With optPBE-vdW, we obtain for Sn7Ge3PbSi (P3m1) a cell volume per atom of 32.8 Å³/atom.

Calculations on HfAgSn2 (#123) with LDA (remark: doubtful: it includes the strain energy of another functional's geometry) yield a formation energy per atom of -0.16 eV/atom.

Calculations on ScAlB2N4 (#6) with r2SCAN yield a calculated Eg of 2.61 eV.

Calculations on Sr2CoZnO2Se2 (#156) ([11-20] axis strained uniaxially by -1.5%) with CHGNet 0.3.0+D3(BJ) (machine-learned potential) (remark: not the ground state; without LO-TO splitting) yield a highest-frequency Γ mode without LO–TO splitting of 549 cm^-1.

With revTPSS, we obtain for Sr3ZnGa3Si2 (#189) a cell volume per atom of 22.6 Å³/atom.

Calculations on Al5Sb3Se3 (#25) with LDA yield a me* of 0.20 m_e.

With HSE12, we obtain for Pd5Zn2Cu (#139) a cell volume per atom of 14.3 Å³/atom.

With LDA, we obtain for TlCuS (#129) (in the unit cell of TlCuSe) (remark: without LO-TO splitting) a highest-frequency Γ mode without LO–TO splitting of 269 cm^-1.

Calculations on Y2Ni6B (#225) with LDA yield a DOS within ~0.2 eV of EF of 0.690 states/eV per atom.

Calculations on In3AsN2 (Cmc21) with MACE-MPA-0 (machine-learned potential) yield a cell volume per atom of 19.4 Å³/atom.

With HSE06, we obtain for Mo2SSeTe2 (#6) a DOS within ~0.2 eV of EF of 0.105 states/eV per atom.

Calculations on Ge3Si3C2 (Pmm2) (at 4.5 GPa) with r2SCAN yield a largest Si–ligand distance in the first coordination shell of 2.295 Å and a ΔV/V0 of -3.376 %.

Calculations on ScSbS2 (#1) with PET-MAD-S 1.6 (machine-learned potential) (remark: doubtful) yield a formation energy per atom of -1.42 eV/atom.

Calculations on ScNb2Al4 (#139) with HSE06 yield a cell volume per atom of 17.7 Å³/atom.

With LDA, we obtain for NaIn2I3 (#71) (ε_biax = -4.5% in the (010) plane, all other strains zero) a softest optical mode frequency at q = 0 (negative if unstable) of -28.18 cm^-1.

Calculations on ordered GaAs0.625Sb0.375 (#160) with r2SCAN+D3(BJ)-ATM (remark: doubtful: it includes the strain energy of another functional's geometry) yield a formation energy per atom of -0.32 eV/atom.

With r2SCANh+SOC, we obtain for wurtzite cadmium telluride (#186) ((11-20)-plane biaxial strain: +2%) a calculated Eg of 1.30 eV. In experiments on CdTe (wurtzite, P63mc), the band gap is 1.53 eV (nanostructure, micro-photoluminescence).

Calculations on rutile GeO2 (P42/mnm) (+2% uniaxial strain along [110]) with r2SCAN yield a ⟨ε⊥⟩ of -0.190 %.

Calculations on MgSe (P42/mnm) (at 3 GPa) with r2SCAN (remark: without LO-TO splitting) yield a highest-frequency Γ mode without LO–TO splitting of 335 cm^-1.

With PBEsol, we obtain for Ga3Al2Bi3Sb2 (#5) ((001)-plane biaxial strain: +2.4%) a cell volume per atom of 31.4 Å³/atom.

With rVV10, we obtain for In2Ga2S3Se (#156) (external pressure of 3 GPa) a softest optical mode frequency at q = 0 (negative if unstable) of 28.33 cm^-1.

Calculations on CaMgAu2Sn (I-4m2) with HSE06 yield a formation energy per atom of -0.56 eV/atom.

With r2SCAN+rVV10, we obtain for SnPbMg2SeTe3 (Pm) a cell volume per atom of 32.9 Å³/atom.

With r2SCAN, we obtain for Li2SnGeSe3S (Cm) (+1.6% biaxial strain in the (100) plane) a largest Ge–ligand distance in the first coordination shell of 2.378 Å and an εzz (z normal to the (100) plane) of -1.498 %.